Computed values

Calculations on SnGe9Si6 in P3m1 with GGA-PBE yield an a of 4.015 Å, a c lattice constant of 26.42 Å, a crystal density of 4.236 g/cm³ and a mean nearest-neighbor separation of 2.445 Å.

With GGA-PBE, we obtain for BaPbSn2O6 in Amm2 (+3% biaxial strain in the (001) plane) an a of 8.571 Å, a unit-cell parameter b of 6.062 Å, a c lattice constant of 5.820 Å, a crystal density of 7.446 g/cm³, a mean nearest-neighbor separation of 2.210 Å and a shortest Ba nearest-neighbour distance of 2.908 Å.

With GGA-PBEsol, we obtain for kesterite-type Cu2ZnSnSe4 an a of 5.666 Å, a c lattice constant of 11.32 Å, a crystal density of 5.728 g/cm³, a mean nearest-neighbor separation of 2.423 Å, a shortest Sn nearest-neighbour distance of 2.588 Å and a longest Sn bond length in the first coordination shell of 2.588 Å. Experimentally, it has a = 5.693 Å (neutron powder diffraction) and a density of 5.68 g/cm³ (tetragonal).

Calculations on CuRh2O4 in Fd-3m with GGA-PBEsol yield an a of 8.512 Å, a crystal density of 7.179 g/cm³, a mean nearest-neighbor separation of 2.015 Å, a shortest Cu nearest-neighbour distance of 2.006 Å and a longest Cu bond length in the first coordination shell of 2.006 Å.

With GGA-PBEsol, we obtain for CuRh2N2Cl2 in R3m an a of 6.204 Å, a c lattice constant of 17.25 Å, a crystal density of 6.383 g/cm³, a mean nearest-neighbor separation of 2.053 Å, a shortest Cl nearest-neighbour distance of 2.277 Å and a longest Cl bond length in the first coordination shell of 2.628 Å.

Calculations on β-SiBr4 (+1.5% uniaxial strain along [001]) with r2SCAN+D3(BJ) yield an a of 10.07 Å, a unit-cell parameter b of 6.646 Å, a c lattice constant of 10.32 Å, a crystal density of 3.427 g/cm³, a mean nearest-neighbor separation of 2.194 Å and a shortest Si nearest-neighbour distance of 2.193 Å. Experiment gives SiBr4 (P21/c) a = 10.285, b = 6.763, c = 10.377 Å (single crystal, 271 K, single-crystal X-ray diffraction, on the paper's own axes). Experiment gives unstrained SiBr4 (cubic, Pa-3) a density of 3.292 g/cm³ (194 K).

With GGA-PBE, we obtain for ZrTi2N3 in I4/mmm an a of 3.109 Å, a c lattice constant of 13.14 Å, a crystal density of 5.989 g/cm³ and a mean nearest-neighbor separation of 2.102 Å.

Calculations on Hf4Sn2SiGeO16 in P-4m2 with r²SCAN yield an a of 6.689 Å, a c lattice constant of 6.460 Å, a crystal density of 7.516 g/cm³ and a mean nearest-neighbor separation of 1.857 Å.

Calculations on Mg2ZnSTe2 in P3m1 with GGA-PBE yield an a of 4.335 Å, a c lattice constant of 10.77 Å, a crystal density of 3.801 g/cm³ and a mean nearest-neighbor separation of 2.603 Å.

Calculations on AlSb with GGA-PBE yield an a of 6.224 Å, a crystal density of 4.098 g/cm³, a mean nearest-neighbor separation of 2.695 Å, a shortest Sb nearest-neighbour distance of 2.695 Å and a longest Sb bond length in the first coordination shell of 2.695 Å. When it is measured, a = 6.14 Å (zincblende, 298 K) and the density is 4.26 g/cm³ (300 K).

Calculations on ZrGeSi2O8 in C2/m (+2.4% biaxial strain in the (001) plane) with r²SCAN yield an a of 8.982 Å, a unit-cell parameter b of 5.946 Å, a c lattice constant of 4.323 Å, a crystal density of 5.010 g/cm³, a mean nearest-neighbor separation of 1.837 Å and a shortest Ge nearest-neighbour distance of 1.892 Å.

With rev-vdW-DF2, we obtain for Sn6O in P-31m an a of 6.065 Å, a c lattice constant of 5.371 Å, a crystal density of 7.069 g/cm³ and a mean nearest-neighbor separation of 2.486 Å.

With GGA-PBEsol, we obtain for SnSi4C5 in I-4m2 an a of 3.169 Å, a c lattice constant of 22.55 Å, a crystal density of 4.270 g/cm³, a mean nearest-neighbor separation of 1.922 Å, a shortest Si nearest-neighbour distance of 1.889 Å and a longest Si bond length in the first coordination shell of 1.911 Å.

With rev-vdW-DF2, we obtain for Ge2As2Te5 in P-3m1 (+1% biaxial strain in the (0001) plane) an a of 4.191 Å, a c lattice constant of 16.50 Å, a crystal density of 6.176 g/cm³, a mean nearest-neighbor separation of 2.928 Å, a shortest Ge nearest-neighbour distance of 2.969 Å and a longest Ge bond length in the first coordination shell of 2.995 Å. In experiments on unstrained Ge2As2Te5 (trigonal, P-3m1), a = 4.084, c = 17.01 Å and the density is 6.3 g/cm³ (X-ray density).

Calculations on dhcp Al (+3% biaxial strain in the (0001) plane) with GGA-PBE yield an a of 2.939 Å, a c lattice constant of 9.108 Å, a crystal density of 2.630 g/cm³, a mean nearest-neighbor separation of 2.840 Å, a shortest Al nearest-neighbour distance of 2.840 Å and a longest Al bond length in the first coordination shell of 2.939 Å. Experimentally, unstrained Al (fcc, Fm-3m) has a density of 2.7 g/cm³.

Calculations on ScCr2C2 in Fddd with GGA-PBE yield an a of 6.493 Å, a unit-cell parameter b of 8.169 Å and a c lattice constant of 8.420 Å.

Calculations on CrB-type NiB (-0.75% uniaxial strain along [001]) with GGA-PBEsol yield an a of 2.905 Å, a unit-cell parameter b of 7.309 Å, a c lattice constant of 2.947 Å, a crystal density of 7.378 g/cm³, a mean nearest-neighbor separation of 1.931 Å and a shortest B nearest-neighbour distance of 1.781 Å. When NiB (oC8, Cmcm) is measured, a = 2.93 Å (on the paper's own axes). When unstrained NiB (CrB type, Cmcm) is measured, the density is 7.13 g/cm³.

Calculations on Cs2Zn3N2S in P6/mmm with GGA-PBE yield an a of 6.290 Å, a c lattice constant of 7.159 Å, a crystal density of 3.534 g/cm³ and a mean nearest-neighbor separation of 2.484 Å.

With GGA-PBE, we obtain for Hf3Cr2In3 in P6_3/mcm an a of 8.281 Å and a c lattice constant of 5.393 Å.

With GGA-PBE, we obtain for cubic perovskite BaTiO3 (-1% uniaxial strain along [111]) an a of 4.025 Å, a crystal density of 5.938 g/cm³, a mean nearest-neighbor separation of 2.177 Å, a shortest O nearest-neighbour distance of 2.013 Å, a longest O bond length in the first coordination shell of 2.013 Å and a mean lateral strain ε_lat of 0.205 %. Experiment gives unstrained BaTiO3 (cubic perovskite, Pm-3m) a = 4.012 Å (phase stable above 393 K). Experiment gives unstrained BaTiO3 (cubic, Pm-3m) a density of 6.017 g/cm³ (above 393 K).

With GGA-PBEsol, we obtain for SrFBr in P63/mmc an a of 4.146 Å, a c lattice constant of 8.951 Å, a crystal density of 4.649 g/cm³ and a mean nearest-neighbor separation of 2.688 Å.

With GGA-PBE, we obtain for Hf3GeO8 in P-43m (-1% biaxial strain in the (111) plane) an a of 5.046 Å, a crystal density of 9.518 g/cm³, a mean nearest-neighbor separation of 1.961 Å, a shortest Hf nearest-neighbour distance of 2.067 Å, a longest Hf bond length in the first coordination shell of 2.388 Å and an ε⊥ (normal to the (111) plane) of 1.116 %.

With GGA-PBE, we obtain for ReMn5Pt2 in P4/mmm (+1.5% biaxial strain in the (001) plane) an a of 3.832 Å, a c lattice constant of 7.291 Å, a crystal density of 13.20 g/cm³, a mean nearest-neighbor separation of 2.637 Å, a shortest Pt nearest-neighbour distance of 2.629 Å and a longest Pt bond length in the first coordination shell of 2.710 Å.

Calculations on NaLi2CuTiSe4 in P-42m (-1% biaxial strain in the (001) plane) with GGA-PBE yield an a of 6.228 Å, a c lattice constant of 5.780 Å, a crystal density of 3.438 g/cm³, a mean nearest-neighbor separation of 2.504 Å, a shortest Li nearest-neighbour distance of 2.608 Å and a longest Li bond length in the first coordination shell of 2.608 Å.